Q: What does GGA-PBE give for cubic Cs3Sb (at 0.5 GPa)?
A: The calculated VBM–CBM gap is 1.03 eV.
When Cs3Sb (DO3, Fm-3m) at ambient pressure is measured, the band gap is 1.6 eV.

Q: What does GGA-PBEsol give for HfVCN (R3m)?
A: The calculated VBM–CBM gap is 0.00 eV.

Task: estimate the r²SCAN result for MoSeTe (P-6m2) (+0.75% uniaxial strain along [1-100]).
Answer: calculated VBM–CBM gap 0.61 eV

Task: estimate the SCAN result for ScK3I6 (Fm-3m).
Answer: calculated VBM–CBM gap 2.73 eV

Task: estimate the LAK result for FeB-type TiSi (Pnma) (-0.8% uniaxial strain along [010]).
Answer: calculated VBM–CBM gap 0.00 eV
In the lab, unstrained TiSi (Pnma) shows a band gap of 0 eV (metallic, no gap).

Task: estimate the GGA-PBEsol result for ferroelectric NbLiO3.
Answer: calculated VBM–CBM gap 3.31 eV
Measurements on it find an optical gap of 3.72 eV (single crystal, nominally pure, congruent composition (Li-deficient), optical transmission edge).

Task: estimate the r2SCANh result for LT-PtTiGe.
Answer: calculated VBM–CBM gap 1.64 eV

Q: What does HSE06@PBE give for SiO2 (Ima2) (+0.75% uniaxial strain along [100])?
A: The calculated VBM–CBM gap is 7.44 eV.
Experimentally, unstrained SiO2 (phase not stated) has a band gap of 9.2 eV.

Q: What does HSE06@PBE give for Ga2CaP2 (P63/mmc) (at 1 GPa)?
A: The calculated VBM–CBM gap is 0.78 eV.

Task: estimate the HSE06@PBE result for SnPbSr2F8 (P4mm).
Answer: calculated VBM–CBM gap 4.40 eV

Task: estimate the HSE06@PBE result for Zn2AsBr (P2) (+0.8% biaxial strain in the (001) plane).
Answer: calculated VBM–CBM gap 1.20 eV

Q: What does HSE give for TiFeTe4 (P2/m) (remark: not the ground state)?
A: The calculated VBM–CBM gap is 0.00 eV.

Q: What does rSCAN give for Ni2SiO4 spinel (spins alternating (001) planes)?
A: The calculated VBM–CBM gap is 2.24 eV.

Task: estimate the GGA-PBE result for Ni5Pd2IrSi8 (Pm) (+1.5% uniaxial strain along [100], other dimensions held).
Answer: calculated VBM–CBM gap 0.00 eV

Task: estimate the GGA-PBEsol result for an ultrathin sheet of ordered W0.5Mo0.5S2 (+2% biaxial strain in its plane).
Answer: calculated VBM–CBM gap 1.44 eV

Task: estimate the HSE06@PBE result for SiC (P63mc) (+0.5% biaxial strain in the (0001) plane) (remark: doubtful: the k-mesh, or the interpolation on it, may be too coarse).
Answer: calculated VBM–CBM gap 2.88 eV
As measured, unstrained SiC (hexagonal, P63mc) has a band gap of 3.26 eV.

Q: What does DFT-LDA give for chalcopyrite CuGaSe2 (I-42d) (remark: doubtful: the gap is so narrow that the bands may be crossed or inverted)?
A: The calculated VBM–CBM gap is 0.09 eV.
In the lab, CuGaSe2 (I-42d) shows a band gap of 1.7 eV (experimental value quoted from Samanta).

Task: estimate the revPBE result for Co2CS (Pmn21).
Answer: calculated VBM–CBM gap 0.00 eV

Q: What does RPBE give for Sc2AuAgO4 (P-6m2)?
A: The calculated VBM–CBM gap is 1.66 eV.

Task: estimate the r²SCAN result for ZnCd2Se3 (I-4m2) (+3% biaxial strain in the (001) plane, other dimensions held).
Answer: calculated VBM–CBM gap 1.05 eV
Measurements on unstrained ZnCd2Se3 (alloy, P63mc) find a band gap of 1.99 eV (295 K, photoluminescence).

Q: What does GGA-PBEsol give for HfSnSiO6 (P2) (+2% biaxial strain in the (001) plane, other dimensions held)?
A: The calculated VBM–CBM gap is 3.14 eV.

Task: estimate the HSE result for Sn3Zn2HgP6 (P-4m2).
Answer: calculated VBM–CBM gap 0.76 eV

Task: estimate the optB88-vdW result for ordered MoS0.25Te1.75 (Cm).
Answer: calculated VBM–CBM gap 0.43 eV

Q: What does DFT-LDA give for CuIn2 (I4/mmm)?
A: The calculated VBM–CBM gap is 0.00 eV.

Q: What does GGA-PBEsol give for zinc-blende FeN (+1.6% uniaxial strain along [110], other dimensions held)?
A: The calculated VBM–CBM gap is 0.00 eV.

Task: estimate the HSE result for VPb3PO8 (R3m).
Answer: calculated VBM–CBM gap 4.36 eV

Task: estimate the HSE result for ordered AlTe0.5Se0.5 (P-6m2) (+4.5% shear strain between [11-20] and [0001]).
Answer: calculated VBM–CBM gap 1.42 eV

Q: What does PBE0@PBE give for pyrochlore Ta2Cd2O7?
A: The calculated VBM–CBM gap is 4.28 eV.
When it is measured, the band gap is 3.35 eV.

Q: What does HSE06@PBE give for ordered In0.5Ga0.5N (P-4m2) (+1% biaxial strain in the (001) plane)?
A: The calculated VBM–CBM gap is 1.33 eV.
Experimentally, In0.5Ga0.5N (alloy, wurtzite, P63mc) has a band gap of 1.75 eV (film, 295 K, optical absorption).

Q: What does HSE06@PBE give for GaAl2As3 (P3m1) (-1% biaxial strain in the (11-20) plane)?
A: The calculated VBM–CBM gap is 1.86 eV.

Task: estimate the GGA-PBE result for VWCN (Pmm2) (at 4 GPa).
Answer: calculated VBM–CBM gap 0.00 eV

Task: estimate the r²SCAN result for PtTiSe4 (P2/m) (on the lattice of TiPtS4).
Answer: calculated VBM–CBM gap 0.00 eV